Calculated properties

compound, symmetry, case, experiment, theory, remark, result
MnRuNiAl, F-43m, -, -, DFT-PBEsol, -, lattice constant a 5.834 Å; density 8.085 g/cm³; mean distance to the nearest neighbour 2.526 Å
Rb2HgGeSe4, I-42m, -1.5% biaxial strain in the (100) plane, -, DFT-r2SCAN, -, "energy relative to the unstrained cell 2.499 meV/atom; mean in-plane stress, positive in tension -0.903 GPa"
MgPd5, Cmmm, +2.4% biaxial strain in the (001) plane, -, rMS-RPBEl, -, "density of states within about 0.2 eV of the Fermi level 1.011 states/eV per atom; energy relative to the unstrained cell 7.067 meV/atom; mean in-plane stress, positive in tension 2.749 GPa"
WNiGa, P-62m, -, -, DFT-PBEsol, without LO-TO splitting, highest zone-center phonon 313 cm-1
ZrPdNiAl, F-43m, -, -, DFT (LDA), -, density of states within about 0.2 eV of the Fermi level 0.747 states/eV per atom; mean Fermi velocity 3.695 10⁵ m/s
ZrNbGe2Sb2, P4mm, -, -, DFT-r2SCAN, -, volume 20.1 Å³/atom
hexagonal hafnium diboride, -, -1% uniaxial strain along [1-100], -, DFT-HSE06, -, "density of states within about 0.2 eV of the Fermi level 0.086 states/eV per atom; energy relative to the unstrained cell 1.925 meV/atom; uniaxial stress, positive in tension -6.251 GPa"
Ba3Lu4O9, R32, -, "Ba3Lu4O9 (R3): band gap = 5.64 eV (powder, diffuse reflectance)", DFT-HSE06, -, calculated band gap 4.70 eV
LaGaSe2, P21, -, -, PBE0, -, lowest optical phonon at the zone centre (negative if imaginary) 51.00 cm⁻¹
HfCu3Se4, P-43m, -, -, optB88-vdW, doubtful: it includes the strain energy of another functional's geometry, formation energy -0.54 eV/atom
Cd3Be2SeTe4, I-4m2, -, -, CAM-B3LYP, -, calculated smallest direct gap 4.299 eV
BeAl2TeSe3, P1, -, -, r2SCAN+rVV10, -, volume 23.8 Å³/atom